Calculated properties

cubic BaRuO3, sheared by +2.25% between the [110] and [001] axes
functional: MACE-MPA-0 (machine-learned potential)
energy difference ΔE with respect to the unstrained lattice: 1.574 meV atom⁻¹
shear stress component: 1.677 GPa

h-BN
functional: rev-vdW-DF2
calculated bandgap energy: 3.48 eV
measured: band gap 6.5 eV (hexagonal, approximate value)

NbMoS4 (P-6m2), +3% biaxial strain parallel to (0001), zero out-of-plane strain
functional: DFT-LDA
N(EF): 0.466 states/eV per atom
energy difference ΔE with respect to the unstrained lattice: 25.33 meV atom⁻¹
mean in-plane normal stress in the tension-positive convention: 7.417 GPa

α-GeSe (Pnma)
functional: GW (G0W0 from PBE)
calculated bandgap energy: 1.12 eV
measured: band gap 1.08 eV (indirect)

VZn2Al (P4/mmm), -3% biaxial strain parallel to (100), zero out-of-plane strain
functional: r²SCAN
density of states within about 0.2 eV of the Fermi energy: 0.286 states/eV per atom
average band velocity magnitude at EF: 5.110 10⁵ m/s

cubic perovskite SrTiO3, pressurized to 3 GPa
functional: GGA-PBE
mean atomic volume: 12.0 A^3/atom
measured: SrTiO3 (Pm-3m) at ambient pressure: volume 11.85 Å³/atom (diffraction)

AgAl (P-6m2)
functional: r2SCAN+D3(BJ)
mean atomic volume: 16.1 A^3/atom
measured: AgAl (R-3m): volume 17.18 Å³/atom (diffraction)

ZrSiO4 (P63mc)
functional: GGA-PBEsol
calculated Eg^dir: 5.018 eV